Computed values

Formula  Symmetry  System  Theory  Remark  Result  measured
reaction Ti(N(CH3)2)3Cp(g) + 2 [Al(N(CH3)2)3]2(g) → Al3Ti(s) + AlCp(g) + 15 CH3NCH2(g) + 15/2 H2(g)  -  -  ωB97M-V with measured sublimation enthalpies and rev-vdW-DF2's formation energy of the solid  this method missed its lab check  enthalpy of reaction at 298 K 25.05 eV  -
bare RuAl(110)  -  surface Ru atom (bonded to 6 Al and 4 Ru, and to Cl of the adsorbate; level with the adsorbate-free surface's top heavy atom; one of 3 alike) beside reacted WCl6 (split into Cl4W (on Al and Ru) and 2 × Cl (on Al and Ru)), coverage 1.00 per nm²  RPBE ΔSCF on r2SCAN+rVV10 geometries  its lab check passed, but had no case like this; its calibration, in a metal, may not carry over; other products may be lower  Ru 3d5/2 BE (vs. EF, one-point calibration to experiment) 278.71 eV  -
wurtzite CoO(0001) with 5.7 bridging OH per nm² (a model of cobalt's native oxide)  -  reaction [C2H3O2]* + MoCl5 → Cl* + [C2H3O2]MoCl4* at a full inhibitor layer of acetic acid (bound by AcOH + OH* → C2H3O2* + H2O; 5.7 per nm²), less one molecule per cell,, 1.40 nm² cell, gas at 10 Pa  transition-state theory on rev-vdW-DF2//r2SCAN+rVV10  not checked against measurements; from a constrained structure, not a true saddle; its electronic state is in doubt; this method nearly closes the oxide's gap; with estimated vibrations  log10 of the forward rate constant from the adsorbed state (s⁻¹) at 400 °C 6.4  -
S substituting for Co at the coincidence interface of Si-terminated CoSi2(111) with bcc Ta(110)  -  one solute atom per 1.22 nm², matched at 5:8 surface cells, rotated by 24.7°, Ta strained by 0.5% and -1.5%  RPBE  the same calculation in r2SCAN missed its lab check; an idealized interface, with no sites tried inside the Ta; the conductor would break within itself first  Rice-Wang strengthening energy per solute atom (positive = strengthening, negative = embrittling), solute remaining on the Ta surface -3.47 eV  -
ordered Hf0.5Zr0.5O2  No. 7  rhodium at the hafnium position (Rh_Hf), polar orthorhombic phase, Hf and Zr in alternate (001) planes, charge -3, atom: Zr with 7 O at 2.07 to 2.32 Å and 1 Rh at 2.74 Å, 2.7 Å from the defect  r2SCAN ΔSCF  such values missed their lab check, which had only other elements  Zr 3d BE shift vs. pristine crystal -0.88 eV; initial-state Zr 3d binding-energy shift with respect to the pristine crystal -0.58 eV; final-state relaxation contribution to the Zr 3d BE shift from the perfect-lattice value -0.30 eV  -
surface reaction H2* + Cl* → HCl* + H* on the Co/Si-terminated CoSi2(110) surface  -  -  harmonic transition-state theory on rev-vdW-DF2  this method missed its lab check on barriers  log10 of the site-normalized forward rate constant in s⁻¹ at unit coverages, 200 °C 1.2; log10 of the site-normalized forward rate constant in s⁻¹ at unit coverages, 300 °C 3.2; log10 of the site-normalized forward rate constant in s⁻¹ at unit coverages, 400 °C 4.6; 300 °C reverse rate constant per site at unit coverages, log10(k/s⁻¹) 10.4  -
Cl interstitial defect in amorphous InGaZnO4, cooling rate = 3 K/ps  -  Fermi level at the conduction band minimum, against ½Cl2  HISS  a learned potential made the glass; not checked against measurements  σ(E_f) over sites, q = -1 0.40 eV  -
c-boron monophosphide  -  antimony at the boron position (Sb_B), charge +2  PBEsol (partly with r2SCAN force constants) + T-matrix  not checked against measurements; from a small supercell, whose images affect the defect strongly  resonance frequency for phonon scattering 3.5 THz  -
N in place of O at the 180° domain wall on (010) in polar orthorhombic (Pca21) Hf0.5Zr0.5O2  -  with the tetragonal pattern reversed and the polar layers in register, which is locally Pbca, cations ordered in planes that alternate along c, at +1% biaxial strain across the polar axis, charge -1, defect at (0.25, 0.75, 0.25) of the non-polar parent's cell, 3-fold O site, one defect per 53 Å² of wall, wall moving with oxygen crossing the cation plane  r2SCAN on r2SCAN+rVV10 geometries  not checked against measurements  pristine-wall migration barrier for the same area of wall 0.820 eV  -
a-Al2O3 (7.2 OH/nm²)  -  reaction W(CO)6 → W(CO)5* + CO at a full inhibitor layer of aniline (bound by aniline + OH* → C6H6N* + H2O; 4.5 per nm²), 1.11 nm² cell, gas at 10 Pa  transition-state theory on r2SCAN+rVV10  not checked against measurements; from a constrained structure, not a true saddle; one patch of a glass that a learned potential made; the slab has a lower form; with estimated vibrations  log₁₀ of the Arrhenius prefactor for the surface reaction starting from the adsorbed state, in s⁻¹, at 250 °C 12.1; log10 of the forward rate constant from the adsorbed state (s⁻¹) at 250 °C -57.4  -
scandium trialuminide  No. 221  free-standing [110] nanowire (d = 1.55 nm), 64 atoms per repeat, as Al48Sc16  DFT-r2SCAN  this method missed its lab check on elements' work functions  work function 3.97 eV  -
gaseous WO2(OH)⁺  -  singlet, cation of: hydroxodioxotungsten  ωB97X-D3(BJ)  -  shortest centre–ligand W–O bond distance 1.671 Å; center-to-ligand d_max(W–O) 1.814 Å; smallest oxygen–tungsten–oxygen angle 104 °; largest O–W–O bond angle 108 °  -
SiCl3F* dissociation to SiCl2F* + Cl* on Ni-terminated δ-Ni2Si(100) (cell axes ordered b < a < c)  -  -  RPBE//rev-vdW-DF2  the reactant is unbound in this method, so this means little  transition-state energy relative to the adsorbed reactant 0.42 eV  -
polar orthorhombic (Pca21) HfO2 with Bi on 12.5% of the cation sites and compensating vacancies on 3.12% of the O sites  -  stress-free, one quasi-random Hf28Bi4O62 cell, uniform polarization reversal with oxygen crossing the cation planes, through Pbcm  r2SCAN+rVV10  not checked against measurements  transition-state energy for polarization switching, relative to the initial polar state 176.3 meV per formula unit; energy of the polarization-reversed state with respect to the starting state, for a fixed dopant arrangement 32.7 meV per formula unit; spontaneous polarization Ps (half the switched charge along c) 71.8 μC cm⁻²  -
MoF6 on free-standing monolayer MoS2 with 1/16 of the top-layer S atoms removed  -  coverage 0.72 per nm², intact  RPBE-D3//r2SCAN+rVV10  not checked against measurements; the gap nearly closes, so it's sensitive to the cell and method  E_ads (negative for stable adsorption) -0.44 eV  -
AuCu3-type lanthanum tristannide  -  -  RPBE + Boltzmann transport  the same calculation in r2SCAN missed its lab check; the lattice has imaginary phonons at 295 K in one or more functionals  phonon-limited electron mean free path at 295 K, calculated as ρλ divided by the phonon-limited resistivity 4.13 nm; current-weighted average mean free path of electrons at 295 K 4.60 nm  -
titanium at the commensurate interface between Cu(111) and the Ta-terminated (0001) surface of trigonal Ta2N  -  substituting for Cu 3.2 Å from the interface plane, one solute atom per 0.72 nm², matched at 13:9 surface cells, rotated by 13.9°, Ta2N strained by -1.2% and -1.2%  DFT-r2SCAN  not checked against measurements; an idealized interface, with no sites tried inside the Ta2N  solute segregation energy, referenced to a substitutional site in bulk Cu (negative values favour segregation) -0.21 eV  -
tungsten at the coincidence-lattice interface between the (0001) face of Ru and the (001) face of TiN  -  one solute atom per 1.01 nm², matched at 16:11 surface cells, rotated by 4.3°, TiN strained by 3.1% and -0.2%  DFT-r2SCAN  this method missed its lab check; an idealized interface, with no sites tried inside the TiN  Rice-Wang strengthening energy per solute atom (positive = strengthening, negative = embrittling), solute remaining on the Ru surface -0.08 eV; change in work of separation per unit area (solute on the Ru fracture surface) -0.01 J/m²  -
MoN  Pnma  Ni migration by the vacancy mechanism, on Mo's site, paired with a vacancy of Mo, axes b < c < a, rich limits set by the pure elements or spontaneous vacancies, ignoring other compounds  optB86b-vdW on r2SCAN geometries  the same calculation in r2SCAN missed its lab check; the perfect host can distort, which makes this less sure; diffusion in real samples may be far faster  diffusion activation energy at the equilibrium vacancy concentration under Mo-rich conditions 3.16 eV; diffusion activation energy at the equilibrium vacancy concentration under N-rich conditions 2.08 eV  -
calcium copper phosphide (Ca2Cu6P5)  No. 139  r2SCAN structure  LAK  -  average carrier speed at the Fermi level 5.95 ×10⁵ m/s  -
baddeleyite (zirconium(IV) oxide)  -  aluminum at the zirconium position (Al_Zr), net spin 1 μB at charge 0 and 0 μB at charge -1  DFT-HSE06  the same atoms are lower as another defect; such energies were too low in their lab check  vertical photoluminescence energy for electron capture at charge 0 2.91 eV  -
rhenium nitride (Re3N)  No. 187  -  DFT-PBEsol  -  a-axis length 2.8029 Å; c 7.1084 Å  a = 2.811, c = 7.154 Å
the gas-phase dissociative ionization e⁻ + Mo(iPrCp)2H2 → Mo(iPrCp)2H⁺ (rearranged) + H + 2 e⁻  -  -  B2GP-PLYP-D3(BJ)//ωB97X-D3(BJ)  not checked against measurements; a ground state's spin is unsure  0 K thermochemical threshold energy 8.51 eV  -
reaction WOCl4(g) → W(s) + 2 Cl2(g) + 1/2 O2(g)  -  -  r2SCAN+rVV10//rev-vdW-DF2  this method missed its lab check, putting depositions too far uphill  reaction energy from total electronic energies 7.54 eV; Gibbs free energy of reaction at 200 °C and 1 bar partial pressure of each gas 6.55 eV; Gibbs free energy of reaction at 300 °C and 1 bar partial pressure of each gas 6.36 eV; Gibbs free energy of reaction at 400 °C and 1 bar partial pressure of each gas 6.17 eV  -
peroxy linkage formed by self-trapped holes (charge state +2) in an amorphous oxide of In and Zn in the atomic ratio 1:1  -  Fermi level at the conduction band minimum, against the perfect film  DD-PBE0  a learned potential made the glass; not checked against measurements, and a related check on crystals missed  standard deviation over sites at the top of the valence band of the formation energy (charge +2) 0.50 eV  -
hydroxylated m-HfO2(-111) surface (OH coverage: 2.3 nm⁻² terminal, 2.3 nm⁻² bridging)  -  band of the bend of OH bonded to two Hf (the 3rd highest in wavenumber of 3 such; one mode per cell) at the reacting site after the step OH* + EtSH → SEt* + H2O, 1.3 nm² cell  rev-vdW-DF2  such values missed their lab check in r2SCAN+rVV10; the product may have lower forms  ω_harm 771 1/cm  -
wurtzite AlN with Mg on 12.5% of the cation sites and Hf on 12.5% of the cation sites  -  stress-free, one quasi-random Al36Mg6Hf6N48 cell  r2SCAN+rVV10  -  CN_eff(Al) 3.9; mean bond distance of Al to its bonded neighbours 1.898 Å; CN_eff(Hf) 4.0; mean bond distance of Hf to its bonded neighbours 2.040 Å; CN_eff(Mg) 3.9; mean bond distance of Mg to its bonded neighbours 2.056 Å  -
polar orthorhombic (Pca21) HfO2 with La on 6.25% of the cation sites and compensating vacancies on 1.56% of the O sites  -  (111) film at -3% biaxial strain, one quasi-random Hf30La2O63 cell, single domain, axis 1 the long one and 3 along the polarization as counted from fluorite  r2SCAN+rVV10  not checked against measurements  piezoelectric strain coefficient d33,f of a clamped thin film, normal to the film plane -6.91 pm/V  -
gaseous MoF6  -  name: molybdenum hexafluoride  B2GP-PLYP-D3(BJ)//ωB97X-D3(BJ)  not checked against measurements; spin-contaminated  vertical ionization potential 15.65 eV  -
C_S point defect in suspended monolayer GaS  -  -  r2SCAN+rVV10  such values missed their lab check  E(2+/+) - E_VBM -0.60 eV; E_CBM - E(2+/+) 3.40 eV; position of the +2/+1 defect transition level relative to E_vac -7.09 eV; E(+/0) - E_VBM -0.05 eV; E_CBM - E(+/0) 2.86 eV; position of the +1/0 defect transition level relative to E_vac -6.55 eV  -
otherwise H-covered 4H-SiC(0001) with bilayer steps  -  reaction Si2H6(g) → SiH3* + SiH3* (dissociative adsorption; SiH3 goes to the C atom and SiH3 to the Si atom) at an atom of a step's edge and a top atom bonded to it (bare C and bare Si), 2.62 nm² cell  ωB97M-V//r2SCAN+rVV10  not checked against measurements  E_ads of the unreacted molecule (negative = bound) -0.78 eV; reaction energy ΔE, separated reactants → product -2.83 eV  -
HCl + In(OH)2(NHIn(OH)2(H2O))(H2O) → In(OH)2(NH2)(H2O) + InCl(OH)2(H2O) in aqueous solution  -  undissociated molecules at 1 mol/L in pure water, no explicit solvent  DLPNO-CCSD(T)/CBS//B3LYP-D4 plus ωB97M-V/SMD solvation  checked against only a few measurements  Gibbs free energy change for the reaction at 25 °C -95.9 kJ mol⁻¹  -